Computed values

At the PBE level, AuSnF8 [C2/m] shows a theoretical band gap of 0.5 eV. According to r2SCAN, orthorhombic LaOsC₂ (lanthanum osmium carbide) [Amm2] has an average volume per atom of 15 Å³/atom. At the r2SCAN level, tetragonal intermetallic Mg₂Pd₄HgBi [P4/mmm] shows an average volume per atom of 17 Å³/atom. According to r2SCAN+rVV10, rhombohedral Y₈Ge₃I₈ [R3̄m] (remark: the magnetic order is undecided) has a maximum local moment m_max of 0.05 μ_B, a μ_0M of 0.02 T, an absolute spin polarisation at the Fermi level of 34 % and a lowest energy among non-FM spin configurations, referenced to FM of 1 meV per magnetic atom. According to PBE, tetragonal intermetallic CoPt₂Be [P4/mmm] has a density of 15.10 g/cm3, a decomposition energy (negative if stable) of 31 meV per atom, a cohesion energy of 5.36 eV/atom and a density of states at the Fermi level of 0.48 per eV per atom. At the PBE level, Ta3Fe2OsSb3 [Imm2] shows an average volume per atom of 18 Å³/atom. At the r2SCAN level, LiBeBO3 [P-1] shows a formation enthalpy of -2.7 eV/atom. At the r2SCAN+U fit to orders level, triclinic Fe₈Si₃O₁₆ [P1] (transition: Curie) shows a T_C^MFA (total-energy mapping) of 724 K, a θ_CW (fit to energies of magnetic configurations) of -259 K, a magnon bandwidth W from a fit to the energies of magnetic configurations of 143 meV and a spin wave stiffness coefficient from exchange constants fitted to spin configurations of 104 meV Å². According to r2SCAN+U, monoclinic Ni₃Al₂O₈ (nickel aluminum oxide) [C2/m] has a formation enthalpy of -1.7 eV/atom. At the r2SCAN+U+rVV10 level, FeF3 [Fd-3m] shows a maximum local moment m_max of 4.09 μ_B, a μ_0M of 0.00 T and a lowest energy among non-FM spin configurations, referenced to FM of -85 meV per magnetic atom. When it is measured, the ordered moment is 3.32 μB (for Fe, by neutron scattering). When FeF3 (R-3c) is measured, the saturation magnetisation is 0.00402 T (300 K, weak ferromagnetic moment). According to r2SCAN+U+V (U and V by linear response), K2CrF5 [P4/mmm] (element: Cr) has a DFT+U+V bandgap E_g (r2SCAN functional) of 5.87 eV. At the r2SCAN+rVV10 level, tetragonal Th₂NiC₂ (thorium nickel carbide) [I4/mmm] shows a formation enthalpy of -0.5 eV/atom.